When ZnGeAsP (No. 24) is calculated with GGA-PBEsol, the calculated band gap is 0.73 eV.
We ran HSE06@PBE on CdCl₂ (cadmium chloride) (No. 166) and found that its calculated band gap is 4.72 eV. Measurements on it find a band gap of 6.4 eV (single crystal, near-normal-incidence reflectance).
When a (111)-oriented intermetallic Al₃Ag surface (No. 221) (11.6 Å thick film) is calculated with GGA-PBE, the calculated band gap is 0.00 eV.
When a (010)-oriented GeSi₇ surface (No. 35) (19.0 Å film with H-terminated surfaces) is calculated with HSE06@PBE, the calculated band gap is 0.99 eV.
We ran HSE06@PBE on the (001) surface of SnGeO4 (P21/c) (5.0 Å film) and found that its calculated band gap is 2.33 eV.
When a 2D form of WMoS₂Te₂ (No. 8) (3 monolayers) is calculated with HSE06@PBE, the calculated band gap is 1.48 eV.
When Ti4Ni4Si3Ge (P-43m) is calculated with GGA-PBEsol, the calculated band gap is 0.73 eV.
When a (112̄0)-oriented Si₂GeSn surface (No. 156) (8.2 Å film with H-terminated surfaces) is calculated with GGA-PBEsol, the calculated band gap is 1.24 eV.
We ran HSE06@PBE on the (001) surface of Ruddlesden-Popper Ba2SnO4 (I4/mmm) (13.2 Å film) and found that its calculated band gap is 4.06 eV.
When Al3SbAs2 (Cmc21) is calculated with GGA-PBEsol, the calculated band gap is 1.38 eV.
When a (010)-oriented SiO₂ surface (No. 33) (14.3 Å thick film) is calculated with GGA-PBEsol, the calculated band gap is 3.78 eV. In experiments on bulk SiO2 (phase not stated), the band gap is 9.0 eV (300 K).
We ran LDA on a (001)-oriented alpha-Ti₃O₅ surface (9.7 Å thick film) and found that its calculated band gap is 0.00 eV. Experimentally, bulk Ti3O5 (C2/m) has a band gap of 0.14 eV.